crystal, space group, case, experiment, theory, remark, result
AlGaHfMoO8, Cm, -2.4% biaxial strain in the (010) plane, -, GLLB-SC, doubtful, mh* (harmonic average over directions) 7.289 m_e
trigonal Hg6Se5Te, "P3m1, #156", -, -, PBE, -, V/N 31.7 Å^3/atom
rhombohedral indium aluminum oxide (InAlO3), "R32, #155", -0.8% equibiaxial strain in (11-20), -, HSE06@PBE, -, calculated E_gap 4.21 eV
MoSSe, -, "sheet, +4.8% biaxial strain in its plane", -, revPBE, -, electron affinity χ 4.67 eV
cubic strontium tin titanium oxide (Sr2SnTiO6), "Fm-3m, #225", uniaxial strain ∥ [110]: +2.4%, -, rigid-ion Morse (force field), -, V/N 12.9 Å^3/atom
FeGe2, Fmmm, +2% biaxial strain in the (110) plane, -, PBE, -, total magnetic moment per atom 0.00 μB/atom
L12 VRh3, -, uniaxial strain ∥ [001]: +1.6%, -, MACE-MPA-0 (machine-learned potential), -, strain energy 3.311 meV per atom; uniaxial stress (tension positive) 4.791 GPa
corundum-type indium oxide, "R-3c, #167", uniaxial strain ∥ [0001]: +1.5%, "unstrained In2O3 (cubic, Ia-3): electron mass 0.3 m_e", PBEsol, -, electron effective mass 0.15 m_e
CrTiZrN3, Imm2, +0.5% biaxial strain in the (001) plane, -, PBE, -, DOS near EF (about ±0.2 eV) 0.357 states/eV per atom; spin polarization near the Fermi level -18.64 %; largest on-site spin moment 2.135 Bohr magnetons; strain energy 0.712 meV per atom; mean in-plane stress σ∥ (positive = tensile) 2.307 GPa
In5PAs2Sb2, R3m, +1.5% biaxial strain in the (0001) plane, -, PET-OMat-S (machine-learned potential), -, strain energy 3.733 meV per atom; mean in-plane stress σ∥ (positive = tensile) 1.268 GPa
monoclinic Ti3Ni3Al2 intermetallic, "Pm, #6", -, -, PBEsol, -, shortest Ti–neighbor distance in the first coordination shell 2.484 Å; longest Ti–neighbour distance in the first coordination sphere 3.111 Å
tetragonal silver strontium nitride (AgSrN), "P42/mmc, #131", -, -, PET-MAD-S 1.6 (machine-learned potential), -, V/N 19.7 Å^3/atom
orthorhombic CsTiOSe, "Pmm2, #25", -, -, SevenNet-0 (machine-learned potential), without LO-TO splitting, highest Γ-point phonon frequency 412 cm⁻¹
monoclinic magnesium cadmium zinc oxide (Mg2CdZnO4), "C2/m, #12", -, -, HSE06@PBE, -, calculated E_gap 3.54 eV
antimony trichloride, -, 2D sheet, -, PBEsol, -, min. optical phonon freq. at Γ (imag. as negative) -101.9 cm⁻¹
antiperovskite Ca3SnO, "Pm-3m, #221", "+2.25% [001] uniaxial strain, lateral dimensions fixed", -, r2SCAN+rVV10, doubtful: so small a gap may close between the k-points, calculated E_gap 0.02 eV
tin cadmium selenide (SnCdSe2), -, "2D sheet, in the SnHgSe2 lattice", -, r2SCAN, doubtful, electron affinity χ 3.80 eV
hexagonal manganese monosilicide, "P63/mmc, #194", -, MnSi (P213): formation enthalpy -14.48 kcal/mol (298 K), PBEsol, doubtful: it includes the strain energy of another functional's geometry, formation enthalpy 0.34 eV/atom
rhombohedral Zn2SnGeO6, "R3, #146", -, -, rigid-ion Morse (force field), -, elastic modulus C44 105.8 GPa; ν_VRH 0.279; longitudinal wave velocity of the polycrystalline aggregate 7.228 km s⁻¹; polycrystalline transverse sound velocity 4.002 km s⁻¹; Debye temperature (elastic) 611.8 K
cubic ZrTi intermetallic, "Pm-3m, #221", -, -, PBE, -, V/N 20.0 Å^3/atom
monoclinic YInGa4Al2N8, "Pm, #6", uniaxial strain ∥ [100]: -2.4%, -, PBE, -, mh* (harmonic average over directions) 0.931 m_e
monoclinic hafnium titanate, "P21/c, #14", -, -, r2SCAN, -, V/N 11.5 Å^3/atom
wurtzite cadmium selenide, "P63mc, #186", -, band gap 1.75 eV (n-type), r2SCAN, -, calculated E_gap 1.10 eV
hcp yttrium, -, "(0001) in-plane biaxial strain of +2.4%, no out-of-plane cell relaxation", -, PBE, -, DOS near EF (about ±0.2 eV) 1.985 states/eV per atom; average Fermi velocity 2.638 10⁵ m/s; strain energy 11.06 meV per atom; mean in-plane stress σ∥ (positive = tensile) 2.211 GPa
rhombohedral nickel bromide, "R-3m, #166", -, "band gap 3.5 eV (single crystal, 100 K, photoconductivity)", LDA, -, calculated E_gap 0.18 eV
tetragonal BaSn2PAs, "P4mm, #99", P = 1.5 GPa, -, r2SCAN, -, V/N 32.8 Å^3/atom
hexagonal cesium copper oxide (Cs3CuO), "P63/mmc, #194", uniaxial strain ∥ [1-100]: -0.5%, -, HSE06, -, calculated minimum direct band gap 2.457 eV
monoclinic AlRh intermetallic, "C2/m, #12", -, "AlRh (Pm-3m): formation enthalpy -212.7 kJ/mol, or -1.102 eV/atom (powder, direct synthesis calorimetry)", PBE, -, formation enthalpy -0.90 eV/atom
hexagonal gallium lead oxide (GaPbO2), "P63/mmc, #194", -, -, MACE-MPA-0 (machine-learned potential), -, V/N 19.4 Å^3/atom
trigonal lead germanide (Pb3Ge5), "P3m1, #156", -, -, SevenNet-l3i5 (machine-learned potential), doubtful: it relaxed to a cell whose proportions differ from the given one's by over 8%, G_Hill 8.02 GPa; VRH-averaged elastic modulus E 22.78 GPa; elastic modulus C11 57.30 GPa; elastic modulus C12 35.18 GPa; elastic modulus C13 44.83 GPa; elastic modulus C33 81.35 GPa
tetragonal Ti3NbCo8 intermetallic, "P-4m2, #115", uniaxial strain ∥ [110]: -1%, -, PBEsol, -, a-axis length 4.628 Å; unit-cell edge length c 6.589 Å; crystal density 8.331 g/cc; average distance from each atom to its closest neighbor 2.436 Å; shortest Ti–neighbor distance in the first coordination shell 2.694 Å; longest Ti–neighbour distance in the first coordination sphere 2.859 Å
trigonal B2NP, "P-3m1, #164", P = 2 GPa, -, rVV10, -, V/N 10.5 Å^3/atom